How well do first-principles methods describe SrZn2Ge2 (I4/mmm)?

### Lattice constant c
| source | value | notes |
|---|---|---|
| r²SCAN | 10.55 Å | calculated |
| PBEsol | 10.48 Å | calculated |
| lab | 10.632 Å | powder XRD |
| lab | 10.61 Å | - |

### Lattice constant a
| source | value | notes |
|---|---|---|
| r²SCAN | 4.386 Å | calculated |
| PBEsol | 4.353 Å | calculated |
| lab | 4.37 Å | - |

### Band gap
| source | value | notes |
|---|---|---|
| PBEsol | 0.00 eV | calculated |
| r2SCAN+rVV10 | 0.00 eV | calculated |
| BLYP | 0.00 eV | calculated |
| r2SCAN+D3(BJ) | 0.00 eV | calculated |
| PBE | 0.00 eV | calculated |
| WC | 0.00 eV | calculated |
| optB88-vdW | 0.00 eV | calculated |
| revPBE | 0.00 eV | calculated |
| LDA | 0.00 eV | calculated |
| PBEsol+D3(BJ) | 0.00 eV | calculated |
| RPBE | 0.00 eV | calculated |
| r²SCAN | 0.00 eV | calculated |
| lab | 0 eV | metallic, no gap |